PtTaSi (Pnma), +1.5% biaxial strain parallel to (001) / TASK / calculated band gap: 0.0 eV
carbon tetraiodide (CI4) (I-42m), uniaxial ε_[110] = +1.6%, ε⊥ = 0 / rev-vdW-DF2 / energy relative to the unstrained cell: 0.434 meV/atom / uniaxial stress, positive in tension: 0.276 GPa
silicon carbide (SiC) (P3m1), -1% uniaxial strain parallel to [1-100] / B1WC / onset of strong absorption (10 per μm): 5.642 eV / reflectance at 589 nm: 19.00 % / refractive index at 589 nm: 2.546 / extinction coefficient at 589 nm: 0.000 / refractive index at 193 nm: 3.743 / extinction coefficient at 193 nm: 0.633; vs experimental value: unstrained SiC (phase not stated): refractive index = 2.68 (average index)
K4HF3 (Pm-3m) / GW (G0W0@r2SCAN) / calculated band gap: 7.5 eV
Ni3VSe4 (Ima2) / r2SCAN (remark: doubtful: the cells may be in different spin or electronic states, so their differences needn't come from the stated change) / density of states within about 0.4 eV of the Fermi level: 0.677 states/eV per atom / energy relative to the P-43m order: 77.34 meV/atom
V2SnS4Se2 (P3m1) / rev-vdW-DF2 / density: 4.847 g/cm³ / mean distance to the nearest neighbour: 2.545 Å / lattice constant a: 3.232 Å / lattice constant c: 19.19 Å / mean distance from the Sn site to its 6 nearest neighbours: 2.926 Å
chalcopyrite lithium indium diselenide (I-42d) / r2SCAN / electron effective mass: 0.25 electron masses
CuLaGe (P-6m2) / HSE06 / lowest optical phonon at the zone centre (negative if imaginary): 99.88 cm⁻¹
Mg2CdY3Cu3 (Amm2), -1.5% biaxial strain in the (001) plane / HISS / density of states within about 0.2 eV of the Fermi level: 0.606 states/eV per atom / energy relative to the unstrained cell: 3.261 meV/atom / mean in-plane stress, positive in tension: -1.568 GPa
HfSc2MgO (P4/mmm) / MACE-MPA-0 (machine-learned potential) / bulk modulus: 99 GPa
Mo2VSi3C6 (P3m1), +3% uniaxial strain parallel to [1-100] / r2SCAN / mean transverse strain: -0.771 %
Sc2AsSb (R-3m) / SevenNet-l3i5 (machine-learned potential) / lowest optical phonon at the zone centre (negative if imaginary): 97.11 cm⁻¹
SnC9Si2 (P-4m2), +3.6% uniaxial strain parallel to [110] / PET-MAD-S 1.6 (machine-learned potential) / volume: 9 Å³ per atom
C6H7N3O3 (P21/c), +1.6% biaxial strain in the (001) plane / RS-DDH / calculated smallest direct gap: 5.854 eV
chalcopyrite ZnSiAs2 (I-42d), -3.6% biaxial strain in the (110) plane / HSE06 / calculated smallest direct gap: 1.278 eV / energy relative to the unstrained cell: 30.41 meV/atom / mean in-plane stress, positive in tension: -6.258 GPa; vs experimental value: unstrained ZnSiAs2 (chalcopyrite, I-42d): smallest direct gap = 2.13 eV (300 K, A transition, pseudodirect material)
Ti2SrPbO6 (I-42m), external pressure of 4 GPa / HSE06 / calculated smallest direct gap: 3.136 eV
Co6Li2CdSi3 (Cmmm), on the lattice of Co6Zn2CdSi3 / PBEsol / calculated band gap: 0.0 eV
Ni2RhNb (P4/mmm) / PBEsol / elastic constant C13: 179.9 GPa / elastic constant C33: 357.5 GPa / elastic constant C44: 149.1 GPa / Poisson's ratio (Hill average): 0.290 / longitudinal speed of sound in a polycrystal: 6.334 km/s / transverse speed of sound in a polycrystal: 3.445 km/s
UAuSb2 (P4/nmm) / LDA (remark: not the ground state) / formation energy: -0.2 eV per atom
C2H2N4O12 (P21/c), +1.2% biaxial strain parallel to (010) / r2SCAN / calculated band gap: 4.6 eV
lithium hexafluorogermanate (Li2GeF6) (R3) / r2SCAN / electron effective mass: 0.91 electron masses
BiAl2SbO8 (Immm) / MACE-MPA-0 (machine-learned potential) / bulk modulus: 191 GPa
CuLi4Br5 (R3m) / r2SCAN / hole mass (harmonic mean over directions): 1.222 m_e
V2MoO8 (Cmm2), +1.5% uniaxial strain along [100] / TASK / electron effective mass: 0.97 electron masses
BaFeMnP2 (I-4m2) / PBEsol / formation energy: -0.9 eV per atom
Pb2V3HfC2 (P3m1) / PET-OMAD-S (machine-learned potential) / formation energy: -0.3 eV per atom
tetragonal SrZrO3 (I4/mcm) / MACE-MPA-0 (machine-learned potential) / formation energy: -3.4 eV per atom; vs experimental value: SrZrO3 (Pnma): formation enthalpy = -1767.3 kJ/mol, or -3.6634 eV/atom (298 K)
AlGa2N3 (C222) / HSE06 / calculated smallest direct gap: 3.799 eV; vs experimental value: AlGa2N3 (alloy, P63mc): band gap = 4.09 eV (film, photoluminescence peak)
HfTiNi2Si2 (R3m), -0.5% biaxial strain in the (0001) plane / DD-r2SCANH / calculated smallest direct gap: 1.429 eV
AgF2H (R-3m), +1% biaxial strain parallel to (0001) / rSCAN (remark: doubtful) / hole mass (harmonic mean over directions): 5.445 m_e
WTl2Br6 (Fm-3m), (111) plane strained biaxially by -3%, remaining dimensions unchanged / vdW-DF3-opt1 / density of states within about 0.2 eV of the Fermi level: 0.915 states/eV per atom / energy relative to the unstrained cell: 11.20 meV/atom / mean in-plane stress, positive in tension: -2.315 GPa
CsB3S5 (P1), -3% uniaxial strain parallel to [100] / MACE-MPA-0 (machine-learned potential) / volume: 24 Å³ per atom